Computed values

| crystal | symmetry | case | method | remark | result | measured |
|---|---|---|---|---|---|---|
| Na2CO3 | C2/m | - | DFT-PBEsol | - | E_form -1.8 eV/atom | formation enthalpy = -1129.2 kJ/mol (monoclinic, 298 K) |
| tetragonal zirconia(100) | - | 9.0-Å-thick slab | HSE06@PBE | - | calculated bandgap 4.9 eV | bulk ZrO2 (tetragonal, P42/nmc): band gap = 5.8 eV |
| rocksalt yttrium phosphide | Fm3̄m, No. 225 | - | DFT-PBE | - | D(E) averaged from about 0.4 eV below to about 0.4 eV above E_F 0.119 states/eV per atom | - |
| purple gold (AuAl₂) | - | (110)-oriented surface, 8.6-Å-thick slab | DFT-PBE | - | surface energy per unit area 1.2 J/m² | - |
| Bi₃SbS₂Te₄ | Cm, No. 8 | - | PET-OMat-S (machine-learned potential) | doubtful: it relaxed to a cell whose proportions differ from the given one's by over 8% | average volume per atom 35 Å³ per atom | - |
| alpha-silicon nitride | - | neutral Si vacancy (V_Si) (site 2 of 2), supercell of 28 atoms, under nitrogen-rich conditions | PBEsol+D3 | - | defect formation energy 8.4 eV | - |
| InY₂AlN₄ | P3m1, No. 156 | - | PET-OMat-S (machine-learned potential) | - | average volume per atom 16 Å³ per atom | - |
| InGa₂AsSb₂ | P3m1, No. 156 | Se incorporated on the Sb sublattice (Se_Sb) (next to 1 Ga and 3 In), 1 out of 8 | PET-OMat-S (machine-learned potential) | - | ΔE_sub -0.9 eV | - |
| Mo3Al8 | C2/m | In substituting for Al (site 1 of 4), 1 in 24 | rev-vdW-DF2 | doubtful: it includes the strain energy of another functional's geometry | ΔE_sub 1.3 eV | - |
| tungsten phosphide (WP) | - | (100)-cut slab, ≈9 Å thick, P → N substitution at the outermost P sites | DFT-PBE | - | D(E) averaged from about 0.2 eV below to about 0.2 eV above E_F 0.584 states/eV per atom | - |
| BiSbSeTe2 | R3m | sheet, 2 layers | HSE06@PBE | doubtful | electron affinity χ 4.3 eV | - |
| zinc chloride (ZnCl₂) | Pna2₁, No. 33 | - | DFT-PBEsol | - | average volume per atom 25 Å³ per atom | ZnCl2 (P21/c): volume = 25.33 Å³/atom (diffraction) |
| SnGe₂SiO₈ | Pmmn, No. 59 | - | MACE-MPA-0 (machine-learned potential) | - | E_form -2.0 eV/atom | - |
| ZrTi4N5 | Immm | - | DFT-PBE | - | E_form -1.7 eV/atom | - |
| ZnSnO3 | C2/m | - | MACE-MPA-0 (machine-learned potential) | - | Voigt–Reuss–Hill shear modulus 46.14 GPa; polycrystalline Young's modulus (Hill) 122.8 GPa | - |
| Li₂HfN₂(101̄1) | P3̄m1, No. 164 | 10.0-Å-thick slab | DFT-PBE | - | ionization potential (IP) 3.4 eV | - |